DFT results

r2SCAN+D3(BJ)-ATM gives InAl3PAs3 (Pmm2) (external pressure of 2 GPa) (remark: without LO-TO splitting) a highest zone-center phonon frequency of 435 cm-1.
DFT-PBEsol gives TiSiC2 (P6_3mc) (remark: without LO-TO splitting) a highest zone-center phonon frequency of 792 cm-1.
DFT-HSE06 gives Pt2AgAu (P2/m) (+2% biaxial strain in the (001) plane, other dimensions held) (remark: without LO-TO splitting) a highest zone-center phonon frequency of 177 cm-1.
DFT-PBEsol predicts that LaCuGaAl2 (Imm2) (remark: without LO-TO splitting) has a highest zone-center phonon frequency of 331 cm-1.
DFT-HSE06 gives RhSi2 (Fm-3m) (remark: without LO-TO splitting) a highest zone-center phonon frequency of 291 cm-1.
DFT (LDA) gives CaTiF6 (Fm-3m) (remark: without LO-TO splitting) a highest zone-center phonon frequency of 669 cm-1.
In experiments on unstrained SiC (3C (zinc blende), F-43m), the highest zone-centre phonon is 797.5 cm⁻¹ (292 K, FTIR reflectance). DFT-PBEsol gives 3C-SiC (F-43m) (+1.5% biaxial strain in the (110) plane) (remark: without LO-TO splitting) a highest zone-center phonon frequency of 774 cm-1.
DFT-PBEsol gives BaSbBi (Cmmm) (external pressure of 4.5 GPa) (remark: without LO-TO splitting) a highest zone-center phonon frequency of 142 cm-1.
As measured, In2O3 (cubic bixbyite, Ia-3) has a highest zone-centre phonon of 628 cm⁻¹ (powder, 300 K, Raman scattering). DFT (LDA) gives In2O3 (P6_3/mmc) (remark: without LO-TO splitting) a highest zone-center phonon frequency of 621 cm-1.
DFT-PBEsol predicts that W3VSi2C6 (P3m1) (external pressure of 5 GPa) (remark: without LO-TO splitting) has a highest zone-center phonon frequency of 794 cm-1.
MACE-MPA-0 (machine-learned potential) predicts that WMoO6 (R3m) (external pressure of 8 GPa) (remark: without LO-TO splitting) has a highest zone-center phonon frequency of 1076 cm-1.
DFT-PBEsol gives Mg2ScPd3 (P4/mmm) (uniaxial [110] strain of +3%) (remark: without LO-TO splitting) a highest zone-center phonon frequency of 318 cm-1.
DFT-PBEsol predicts that AlMoSiN (P6_3mc) (remark: without LO-TO splitting) has a highest zone-center phonon frequency of 449 cm-1.
PET-OMAD-S (machine-learned potential) gives Sn8SSe6Te (Cmmm) (remark: without LO-TO splitting) a highest zone-center phonon frequency of 159 cm-1.
DFT-PBEsol predicts that Hf6PtAl2 (P-62m) (remark: without LO-TO splitting) has a highest zone-center phonon frequency of 315 cm-1.
DFT-r2SCAN predicts that Ag2Al2Se2TeS (P1) (external pressure of 4 GPa) (remark: without LO-TO splitting) has a highest zone-center phonon frequency of 446 cm-1.